Simulation summary

DFT-PBE run on HfGeTi2O8 in P2 finished: volume = 12.2 Å³/atom
DFT-PBE run on AlB₂N₃ in Cmc2₁, (010) biaxial strain, ε = +0.8% finished: volume = 7.4 Å³/atom
CHGNet 0.3.0 (machine-learned potential) run on germanium in Ia3̄, at 8 gigapascals finished: volume = 19.3 Å³/atom; vs experiment: Ge (Fd-3m) at ambient pressure: volume 22.63 Å³/atom (298 K, diffraction)
DFT-PBEsol run on NbPdSi₂ in Pmma finished: volume = 14.7 Å³/atom